Calculated properties

Q: What does HSE06@PBE give for InAlPAs in R3m?
A: The calculated widest gap near the Fermi level is 1.267 eV and the calculated gap between filled and empty levels is 1.267 eV.

Q: What does HSE06 give for Pt replacing Li in RbLiSe in P4/nmm (1 in 8) (remark: doubtful)?
A: The calculated widest gap near the Fermi level is 1.162 eV.

Q: What does PBE give for BaSrTi$_{2}$O$_{6}$ in Amm2?
A: The calculated widest gap near the Fermi level is 2.160 eV and the calculated gap between filled and empty levels is 2.160 eV.
In experiments on BaSrTi2O6 (alloy, Pm-3m), the band gap is 3.46 eV (film, optical absorption edge).

Q: What does r2SCAN give for Pb2ZrTiO6 in Pmm2?
A: The calculated widest gap near the Fermi level is 2.683 eV and the calculated gap between filled and empty levels is 2.683 eV.